Computed values

Zn3O(SO4)2 (P21/m) was studied in DD-r²SCANH with spin-orbit coupling, where its calculated bandgap equals 7.8 eV.

Within HSE06, β-sodium aluminate is found to have a calculated bandgap of 5.8 eV.

Measurements on SrCd2P2 (P-3m1) find a band gap of 1.29 eV (a direct gap, at 298 K, by photoluminescence, on a powder). Within DD-RSH-CAM with spin-orbit coupling, SrCd2P2 (P-3m1) is found to have a calculated bandgap of 1.5 eV.

SrIn2As2 (#194) was studied in HSE06, where its calculated bandgap equals 0.2 eV.

Within HSE06 with spin-orbit coupling, BaAlBO4 (#8) is found to have a calculated bandgap of 6.1 eV.

When Li2PbGeS4 (I-42m) is measured, the band gap is 2.41 eV. Li2PbGeS4 (I-42m) was studied in evGW0, where its calculated bandgap equals 3.6 eV.

MgBe2P2 (P-3m1) was studied in DD-r²SCANH, where its calculated bandgap equals 1.6 eV.

Within r2SCAN, In2TeS4 (#87) is found to have a calculated bandgap of 1.9 eV.

Experimentally, Cu2ZnSnSe4 (I-4) has a band gap of 1.05 eV (kesterite, direct, at zone centre, diffuse reflectance and transmission). kesterite-type CZTSe was studied in HSE06, where its calculated bandgap equals 0.8 eV.

Ba3Al3N5 (#2) was studied in HSE06, where its calculated bandgap equals 2.8 eV.

Within r²SCAN+U, KV3O7 (#59) is found to have a calculated bandgap of 1.0 eV.

AgAlSnS4 (P4322) was studied in r²SCANh, where its calculated bandgap equals 1.9 eV.